Computed values

According to HSE, ilmenite-type sodium niobate in R-3 has a calculated band gap of 5.63 eV. In experiments on NaNbO3 (Pbcm), the band gap is 3.48 eV.

At the HSE level, TbSH in P4/nmm shows a calculated band gap of 0.00 eV.

According to HISS, β-rubidium silanide has a calculated band gap of 3.08 eV.

According to HSE, Cu<sub>2</sub>SiS<sub>2</sub>Se in Imm2 has a calculated band gap of 1.29 eV.

According to WC, LaAu<sub>2</sub>Zn<sub>2</sub> in I4/mmm (under uniaxial strain of +0.5% in the [001] direction) has a calculated band gap of 0.00 eV.

According to DD-r²SCANH, MgTiRhTl in F-43m has a calculated band gap of 0.70 eV.

According to vdW-DF3-opt2, In<sub>5</sub>P<sub>4</sub>Sb in Cm (under uniaxial strain of +1% in the [100] direction) has a calculated band gap of 0.00 eV.

At the HSE level, Bi<sub>2</sub>Te<sub>2</sub>O<sub>7</sub> in C2/m (under uniaxial strain of +2% in the [100] direction) shows a calculated band gap of 3.76 eV.

According to SCAN, MnIrCoGe in F-43m (under 12 GPa pressure) has a calculated band gap of 0.00 eV.

According to HSE06+D3(BJ), InGa<sub>5</sub>Se<sub>5</sub>S in Cm (under 1 GPa pressure) has a calculated band gap of 1.60 eV.

At the HSE level, CdZn<sub>3</sub>O<sub>4</sub> in Amm2 shows a calculated band gap of 1.93 eV. When CdZn3O4 (alloy, P63mc) is measured, the band gap is 2.46 eV (film, near-band-edge luminescence).

At the HSE level, MgZnSeTe in Cc shows a calculated band gap of 2.72 eV.

At the HSE level, B<sub>2</sub>CO in I-42d (under 10 GPa pressure) shows a calculated band gap of 4.25 eV.

At the MN15 level, Ba<sub>4</sub>SrO<sub>5</sub> in I4/m ([110]–[001] shear strain: +1.12%) shows a calculated band gap of 4.95 eV.

At the HSE level, KMgBN<sub>2</sub> in I-4m2 shows a calculated band gap of 2.20 eV.

At the MN15-L level, Ca<sub>4</sub>Nb<sub>2</sub>O<sub>9</sub> in P6<sub>3</sub>/m shows a calculated band gap of 4.63 eV.

According to HSE, Al4CN2O in I-42m has a calculated band gap of 3.02 eV.

At the DSH level, orthorhombic indium monosulfide shows a calculated band gap of 1.78 eV. As measured, it has a band gap of 1.9 eV (single crystal, 300 K, optical measurements).

According to r²SCAN+rVV10+SOC, Cs<sub>2</sub>HgClBr<sub>3</sub> in Immm (biaxial ε<sub>∥</sub> = +1%, (100) plane) has a calculated band gap of 1.42 eV.

At the DFT-LDA level, CaPtSi<sub>3</sub> in I4mm shows a calculated band gap of 0.00 eV. Measurements on CaPtSi3 (I4mm) find a band gap of 0 eV (a metal, no gap).

At the HSEsol level, In2NP in P3m1 (+1.5% biaxial strain in the (0001) plane, other dimensions held) shows a calculated band gap of 0.00 eV.

According to HISS+SOC, copper indium telluride in I-42d has a calculated band gap of 1.04 eV. When CuInTe2 (I-42d) is measured, the band gap is 0.95 eV.

At the GW (G₀W₀@HSE06) level, BaGeAs<sub>2</sub>O<sub>8</sub> in C2/m shows a calculated band gap of 6.50 eV.

According to r²SCAN, ScRu<sub>2</sub>Si<sub>2</sub> in I4/mmm has a calculated band gap of 0.00 eV.